Simulation summary

- 2H-ScCuO2 [P6_3/mmc], uniaxially strained by -1% along [1-100]: SevenNet-0 (machine-learned potential) energy relative to the unstrained cell 0.572 meV/atom, uniaxial stress, positive in tension -1.396 GPa
- MnInGaTe4 [I-4]: M05-2X (remark: not the ground state) largest spin moment on one atom 4.521 μB
- SrAl2Te4 [I422], on the lattice of CaAl2Te4: TASK computed band gap 2.85 eV
- RbB3S5 [P1]: r2SCAN+SOC formation energy -0.77 eV/atom
- Ga7P6As [R3m]: PET-MAD-S 1.6 (machine-learned potential) elastic constant C44 42.15 GPa, Poisson's ratio (Hill average) 0.240, Vickers hardness (empirical estimate) 7.200 GPa, longitudinal speed of sound in a polycrystal 5.679 km/s, transverse speed of sound in a polycrystal 3.323 km/s, elastic Debye temperature 400.4 K
- MoRh2 [Immm]: MACE-MPA-0 (machine-learned potential) formation energy -0.16 eV/atom
- AgAlSSe [I212121]: optB88-vdW electron effective mass 0.17 m_e
- HfNiRhIn [F-43m], on the lattice of HfRuRhIn: HSE06 (remark: without LO-TO splitting) highest zone-center phonon 168 cm-1
- K2NaLiSSe [Pmm2], (100) biaxial strain, ε = +1%: r2SCAN+D3(BJ) lowest optical phonon at the zone centre (negative if imaginary) 76.67 cm⁻¹, mean electronic relative permittivity 3.466, long-wavelength refractive index (mean over directions) 1.862
- BaCa2SeO6 [R-3], (0001) biaxial strain, ε = -2%: HLE16 mean electronic relative permittivity 3.336, long-wavelength refractive index (mean over directions) 1.827, birefringence (extraordinary less ordinary index) 0.004
- Ag2ZnF4 [I-4]: r2SCAN electron effective mass 0.58 m_e
- ordered ZnS0.2Se0.8 [I-4]: PET-OMat-S (machine-learned potential) volume 22.9 Å³/atom
- InSbTeO6 [P312]: LDA (remark: doubtful: it relaxed to a cell whose proportions differ from the given one's by over 8%) shear modulus (Hill average) 25.79 GPa, Young's modulus (Hill average) 67.95 GPa, elastic constant C11 185.7 GPa, elastic constant C12 103.2 GPa, elastic constant C13 36.47 GPa, elastic constant C33 39.34 GPa
- RuCoNiAl3 [P4mm], (110) biaxial strain, ε = -2%: r2SCAN lattice constant a 2.916 Å, lattice constant c 8.340 Å, density 7.022 g/cm³, mean distance to the nearest neighbour 2.447 Å, shortest distance from Ni to its first shell of neighbours 2.438 Å, longest distance from Ni to its first shell of neighbours 2.916 Å
- ordered Al0.75Ga0.25O [P1], uniaxially strained by -2.4% along [001]: PET-MAD-S 1.6 (machine-learned potential) volume 14.6 Å³/atom
- CdHg2Zn2Te5 [Imm2]: PET-OMAD-S (machine-learned potential) formation energy -0.28 eV/atom
- SrBiAsO6 [P312], (0001) biaxial strain, ε = +2.4%: PET-OMAD-S (machine-learned potential) lowest optical phonon at the zone centre (negative if imaginary) 113.1 cm⁻¹
- ZnCd4S4Te [I-4]: HSE06 elastic Debye temperature 227.3 K
- Ba4Mg4Cu3Ag [I4mm]: PET-MAD-S 1.6 (machine-learned potential) shear modulus (Hill average) 12.86 GPa, Young's modulus (Hill average) 33.18 GPa, highest zone-centre vibration of the computed cell 236.6 cm⁻¹, Poisson's ratio (Hill average) 0.290, longitudinal speed of sound in a polycrystal 3.166 km/s, transverse speed of sound in a polycrystal 1.721 km/s
- HfAg2Zn [Fm-3m]: PBEsol resistivity at 300 K 29.8 μΩ cm
- Ga2PSb [P3m1], -0.5% uniaxial strain along [1-100]: r2SCAN density of states within about 0.2 eV of the Fermi level 0.023 states/eV per atom, energy relative to the unstrained cell 0.200 meV/atom, uniaxial stress, positive in tension -0.539 GPa
- Sn2Si5C [Cmm2]: OFR2 volume 20.2 Å³/atom
- CuAgAl2Se2Te2 [P1]: PBEsol (remark: doubtful) mean electronic relative permittivity 9.024, long-wavelength refractive index (mean over directions) 3.004
- BaLuIn2 [P4/mmm]: PET-OMAD-S (machine-learned potential) (remark: without LO-TO splitting) highest zone-center phonon 108 cm-1
- ScTiV2P2 [I4mm], using the ScZrV2P2 cell parameters: r2SCAN density of states within about 0.2 eV of the Fermi level 0.401 states/eV per atom
- fct FePt, at 12 GPa: LDA magnetic moment 1.49 μB/atom [observed: FePt (P4/mmm) at ambient pressure: net moment = 1.7 μB/atom]
- Na2CsNbO4 [I-42m], -1% biaxial strain in the (001) plane: HSE06 (remark: without LO-TO splitting) highest zone-center phonon 833 cm-1
- Rb2LiOCl [P4/mmm]: PBEsol bulk modulus 28 GPa
- Heusler TiNi2In: r2SCAN+rVV10 density of states within about 0.2 eV of the Fermi level 0.830 states/eV per atom, mean Fermi velocity 2.952 10⁵ m/s
- Be2ZnCdSe4 [Pm]: PBEsol lowest optical phonon at the zone centre (negative if imaginary) 48.43 cm⁻¹, mean electronic relative permittivity 6.873, long-wavelength refractive index (mean over directions) 2.622
- CV2 [P-3m1], uniaxially strained by +2% along [0001]: r2SCAN density of states within about 0.2 eV of the Fermi level 0.395 states/eV per atom, mean Fermi velocity 2.306 10⁵ m/s, energy relative to the unstrained cell 5.677 meV/atom, uniaxial stress, positive in tension 8.398 GPa
- Sr2Ca2Sb2S [I4/mmm], on the lattice of Sr2Ca2Bi2S: PET-OMat-S (machine-learned potential) (remark: without LO-TO splitting) highest zone-center phonon 374 cm-1